| Compound | Symmetry | Case | expt. | Theory | Remark | Result |
|---|---|---|---|---|---|---|
| B1 ScS | - | As_Sc defect, 1 in 16 | - | DFT (r2SCAN) | - | lattice constant a 5.231 Å; mean distance from the doped site to its 6 nearest neighbours 2.625 Å; change in volume per atom 1.229 % |
| Cs2AgInCl6 | I4/mmm | S_Cl defect, 1 in 18 | - | PET-OMat-S (machine-learned potential) | - | substitution energy 2.80 eV |
| BaSr4O5 | C2/m | (010) surface, 5.5 Å film | - | hybrid DFT (HSE06) | - | electron affinity 1.34 eV |
| V2PdCu | P4/mmm | Ag_Cu defect, 1 in 8 | - | DFT (r2SCAN) | - | lattice constant a 3.651 Å; lattice constant c 3.980 Å; mean distance from the doped site to its 12 nearest neighbours 2.712 Å; change in volume per atom 1.337 % |
| In2PAs | Cm | Fe substituting for In (site 1 of 8), 1 in 16 | - | BLYP | doubtful: it includes the strain energy of another functional's geometry | substitution energy 1.36 eV |
| Sr2LaSbO6 | P21/c | - | - | DSH | - | calculated widest gap near the Fermi level 7.032 eV; calculated gap between filled and empty levels 7.032 eV |
| YScAlN3 | P3m1 | neutral Vac_N defect (site 2 of 6), 48-atom cell, from the pure elements | - | SevenNet-l3i5 (machine-learned potential) | - | formation energy 2.55 eV |
| rhombohedral Bi2Se3 | R-3m | Pt substituting for Bi, 1 in 14 | undoped Bi2Se3 (tetradymite, R-3m): band gap = 0.27 eV (298 K) | v2-sregTM | - | calculated widest gap near the Fermi level 0.571 eV; calculated gap between filled and empty levels 0.000 eV |
| Hf3ZrIn3(0001) surface | P63/m | 12.5 Å film | - | HISS | - | work function 4.25 eV |
| CaMgC3 | Pmn21 | - | - | DFT-LDA | - | transverse speed of sound in a polycrystal 3.433 km/s; elastic Debye temperature 475.7 K |
| ErHCl | R-3m | 2D sheet, 2 layers | - | r2SCAN+D3(BJ) | - | density of states within about 0.2 eV of the Fermi level 2.082 states/eV per atom; spin polarisation near the Fermi level -97.16 %; largest spin moment on one atom 2.789 μB |
| HfCr3C2N2 | P-1 | - | - | DFT (PBEsol) | doubtful: it relaxed to a cell whose proportions differ from the given one's by over 8% | volume 9.1 Å³ per atom |
| sanguite (KCuCl3) | P21/c | - | volume = 24.06 Å³/atom (diffraction) | DFT (PBEsol) | not the ground state | volume 23.6 Å³ per atom |
| CrNiGe | Cmcm | neutral Ni-on-Cr antisite, 24-atom cell | - | DFT (PBEsol) | - | density of states within about 0.4 eV of the Fermi level 0.615 states/eV per atom; spin polarisation near the Fermi level -5.10 %; net spin moment of the cell 4.097 μB; largest spin moment on one atom 2.492 μB |
| Sc7Rh2Se2 | - | (010)-cut slab, about 14 Å thick (on the ordered crystal's own axes), with Ir for the outermost Rh | - | vdW-DF2 | - | work function 4.17 eV |
| Zr4Zn3Al(110) surface | P4/mmm | 6.5 Å film | - | optPBE-vdW | - | density of states within about 0.2 eV of the Fermi level 1.118 states/eV per atom |